ordered Ga<sub>0.25</sub>Al<sub>0.75</sub>As (Amm2, orthorhombic) was studied in PET-OMAD-S (machine-learned potential), where its mean atomic volume equals 22.9 Å^3/atom.
The (001) surface of magnesium metagermanate (C2/m, monoclinic) (17.2 Å thick) was studied in DFT (r2SCAN), where its theoretical bandgap equals 1.96 eV. In experiments on bulk MgGeO3 (Pbca), the optical gap is 5.68 eV (polycrystal, 295 K, diffuse reflectance).
Within DFT (PBEsol), the (010) surface of In2BrI (Amm2) (9.3 Å film) is found to have an ionization potential (IP) of 5.00 eV.
ordered Ba<sub>0.75</sub>Sr<sub>0.25</sub>ZrO<sub>3</sub> (Im-3m, cubic) was studied in DFT (r2SCAN) (remark: doubtful: it includes the strain energy of another functional's geometry), where its formation energy from the elements equals -3.59 eV per atom.
The (10-10) surface of wurtzite SnC (P63mc) (6.1 Å film, hydrogen-capped) was studied in DFT (PBEsol), where its γ (relative to bulk and molecular H<sub>2</sub>) equals -0.168 J/m^2.
Within hybrid DFT (HSE06), TiRuO3 (R3c) is found to have a theoretical bandgap of 1.30 eV.
Within DFT (PBEsol), ordered Mg<sub>0.2</sub>Cd<sub>0.6</sub>Zn<sub>0.2</sub>Te (Cm, monoclinic) is found to have a unit cell dimension a of 7.830 angstrom, a unit-cell parameter b of 4.521 angstrom and a c-axis lattice parameter of 18.69 angstrom.
Within DFT (PBE), Cu<sub>3</sub>S<sub>2</sub>Se<sub>2</sub>Ta (Cmm2, orthorhombic) is found to have a mean atomic volume of 22.6 Å^3/atom.
A neutral S-on-Te antisite (site 2 of 2) in Zn4SSeTe2 (P3m1) (32-atom cell) was studied in DFT (PBE), where its theoretical max. energy gap near E<sub>F</sub> equals 0.345 eV and its theoretical electronic gap between occupied and empty levels equals 0.345 eV.
Pt<sub>Mn</sub> (site 1 of 2) in BiMn<sub>2</sub>O<sub>6</sub>Sb (R3, rhombohedral) (1-in-6 replacement) was studied in DFT (PBE), where its cell spin magnetic moment equals 21 μ_B and its max. atomic spin moment m<sub>s</sub> equals 4.055 μ_B.
Within DFT (PBEsol), the (110) surface of Ca<sub>3</sub>CdO<sub>4</sub> (P4/mmm, tetragonal) (7.1 Å thick) is found to have an electron affinity χ of 2.30 eV.
ordered InP<sub>0.5</sub>Sb<sub>0.5</sub> (R3m, rhombohedral) was studied in PET-OMAD-S (machine-learned potential) (remark: without LO-TO splitting), where its highest optical phonon frequency at Γ equals 292 1/cm.
The (010) surface of NbWSi4 (Cmmm) (8.0 Å film) was studied in DFT (PBE), where its workfunction equals 4.32 eV.
lanthanum oxide iodide (P4/nmm, tetragonal) was studied in MACE-MPA-0+D3(BJ) (machine-learned potential), where its bulk modulus B<sub>0</sub> equals 37 GPa.
Within DFT (PBEsol), the (100) surface of Cl<sub>2</sub>F<sub>2</sub>MnZn (Cmmm, orthorhombic) (13.6 Å thick) is found to have a surface formation energy of 0.21 J/m^2.
The (100) surface of CaPbB4C4 (I422) (8.1 Å film) was studied in DFT (PBE), where its electron affinity χ equals 4.01 eV.
Within HSE06+D3(BJ)-ATM, the (100) surface of ordered Sn<sub>0.5</sub>Si<sub>0.5</sub>O<sub>2</sub> (P-42<sub>1</sub>m, tetragonal) (6.8 Å thick) is found to have a theoretical smallest direct gap of 3.752 eV.
Within DFT (PBEsol), a neutral Au vacancy in MnFeAuAl (F-43m) (32-atom cell, from the pure elements) is found to have a formation energy E<sub>f</sub> of 1.32 eV.
Within HSE06@PBE, a nanosheet of ordered In<sub>0.25</sub>Ga<sub>0.75</sub>S (remark: doubtful) is found to have an electron affinity χ of 3.72 eV.
Within HSE03, Hf<sub>2</sub>S<sub>6</sub>Ti (C2/m, monoclinic) is found to have a theoretical bandgap of 0.88 eV.
Ga<sub>Al</sub> (4-fold site) in Al<sub>2</sub>NP (R3m, rhombohedral) (1-in-26 replacement) was studied in DFT (r2SCAN), where its substitutional energy equals 0.79 eV.
MoReS4 (Cm) was studied in PBE+D3(BJ), where its unit cell dimension a equals 12.14 angstrom, its unit-cell parameter b equals 3.115 angstrom, its c-axis lattice parameter equals 5.455 angstrom, its ρ<sub>calc</sub> equals 6.685 g/cm^3, its nearest-neighbor distance averaged over all atoms equals 2.385 angstrom and its lattice angle β of the conventional cell equals 98.69 degrees.
Mg<sub>Ga</sub> (site 1 of 3) in ordered Ga<sub>0.6</sub>Al<sub>0.4</sub>Sb (Cm, monoclinic) (11.1% Mg doping) was studied in DFT (r2SCAN), where its unit cell dimension a equals 14.49 angstrom, its unit-cell parameter b equals 4.375 angstrom, its c-axis lattice parameter equals 10.65 angstrom, its average distance from the dopant site to its 4 nearest neighbors equals 2.758 angstrom and its per-atom volume change ΔV/V<sub>0</sub> equals 0.898 %.
Within DFT (PBEsol), a nanosheet of S<sub>4</sub>SnZr (P2/m, monoclinic) (1 layer thick) is found to have an electron affinity χ of 6.40 eV.